Calculated properties

crystal	symmetry	experiment	functional	volume [A^3/atom]
tetragonal TlBa₂NpF₈	I4̄m2	-	DFT-r2SCAN	18.9
V4CoRu5	P4/mmm	-	DFT-r2SCAN	13.3
tetragonal Zr₅RhZn₄	P4/mmm	-	DFT-r2SCAN	18.2
Ba2BiCu4O8	Cmmm	-	r²SCAN+U	13.9
hexagonal Y₂HfZn₆	P6/mmm	-	DFT-r2SCAN	18.6
monoclinic C₂H₁₄N₂O₆P₂	P2₁/c	volume 9.12 Å³/atom (293 K, diffraction)	r²SCAN+rVV10	8.6
hexagonal MoO₃	P6/mmm	MoO3 (Pnma): volume 12.69 Å³/atom (diffraction)	DFT-r2SCAN	14.9
monoclinic LiSrYSe₃	C2/m	-	r²SCAN+rVV10	25.2